Simulation summary

Q: What does HSE give for As2 Te2 W1 [R3m]?
A: The theoretical Eg^dir is 1.44 eV.

Experimentally, F1 Nb3 O7 (orthorhombic, Cmmm) has a density of 4.37 g/cm³ (calculated from X-ray cell).
Q: What does HSE give for F1 Nb3 O7 [Pmmn]?
A: The theoretical Eg^dir is 4.81 eV, the mass per unit volume is 5.08 g/cm^3 and the energy above the convex hull of competing phases is 15 meV atom⁻¹.

When InGaP2 (alloy, F-43m) is measured, the band gap is 1.9 eV (295 K).
Task: estimate the HSE result for CuAu-ordered InGaP2.
Answer: theoretical Eg^dir 1.82 eV

Task: estimate the HSE result for Ge4 P1 Sb1 Te4 [R3m].
Answer: theoretical Eg^dir 0.70 eV